1. Ag2HgGeSSe3 (No. 8): r2SCAN meta-GGA a-axis lattice constant 8.244 angstrom, unit cell dimension b 8.298 angstrom, c-axis lattice parameter 7.236 angstrom, density ρ 6.153 g/cm3, mean nearest-neighbour distance 2.410 angstrom, cell angle beta (conventional cell) 124.3 °
2. SnSe (Fmm2), at 1 GPa: r2SCAN+rVV10 (remark: without LO-TO splitting) highest-frequency Γ mode without LO–TO splitting 165 cm^-1
3. Lu2Mn3NiGa4 (No. 21): MACE-MPA-0 (machine-learned potential) (remark: not the ground state) atomic volume 17.0 Å^3/atom
4. BaSrAsI (No. 160): DFT-LDA atomic volume 36.1 Å^3/atom
5. LaScO3 (No. 161): r2SCAN+D3(BJ) atomic volume 13.2 Å^3/atom; vs measured: LaScO3 (Pnma): volume = 13.31 Å³/atom (diffraction)
6. BeZn3Te4 (No. 121), under biaxial strain of +2% in the (001) plane: PET-OMAD-S+D3(BJ) (machine-learned potential) strain-induced change in total energy 4.514 meV/atom, direction-averaged in-plane stress σ_ip (positive for tension) 1.377 GPa
7. HfGaAl (No. 51): HSE06 hybrid DFT D(E) averaged from about 0.2 eV below to about 0.2 eV above E_F 0.356 states/eV per atom
8. Be3CdZn2Te6 (No. 156): GGA-PBEsol (remark: without LO-TO splitting) highest-frequency Γ mode without LO–TO splitting 484 cm^-1